Calculations on L12 Fe3Pt [Pm-3m] with DFT (r2SCAN) yield a volume of 13.1 Å³/atom. In experiments on it, the volume is 12.97 Å³/atom (diffraction). Calculations on FeCrBr4 [Pc] with r2SCAN+U+rVV10 yield a volume of 25.9 Å³/atom. With DFT (r2SCAN), we obtain for Cs3CoF6 [Fm-3m] a volume of 19.9 Å³/atom. With r2SCAN+rVV10, we obtain for Cs2TlAsI6 [Fm-3m] a volume of 44.5 Å³/atom. With DFT (r2SCAN), we obtain for NaCuMnS2 [P2_1/m] a volume of 18.2 Å³/atom. With DFT (r2SCAN), we obtain for TlAgF6 [P42_12] a volume of 13.5 Å³/atom. Calculations on Cs2HgPdCl6 [I4/mmm] with hybrid DFT (HSE06) yield a volume of 31.9 Å³/atom. Measurements on it find a volume of 30.03 Å³/atom (diffraction). Calculations on HfTa7WCu [P4/nmm] with DFT (r2SCAN) yield a volume of 17.5 Å³/atom. With DFT (r2SCAN), we obtain for Ca6Y7Sb3O24 [P-1] a volume of 13.3 Å³/atom. Calculations on Gd2IrTl2 [Pn-3m] with DFT (r2SCAN) yield a volume of 28.2 Å³/atom. With r2SCAN+rVV10, we obtain for AgNiF4 [P21/c] a volume of 11.7 Å³/atom. With DFT (r2SCAN), we obtain for La2CrO6 [Ccce] a volume of 14.6 Å³/atom. In experiments on La2CrO6 (C2/c), the volume is 14.26 Å³/atom (diffraction). With DFT (r2SCAN), we obtain for Rb2SiF6 [P-3m1] a volume of 14.9 Å³/atom. With DFT (r2SCAN), we obtain for Ir6PtB3 [R3m] a volume of 12.2 Å³/atom. Calculations on Li2AgF4 [Aea2] with DFT (r2SCAN) yield a volume of 12.7 Å³/atom. With DFT-PBE, we obtain for IrGeBi3Br2 [Cm] a volume of 34.4 Å³/atom.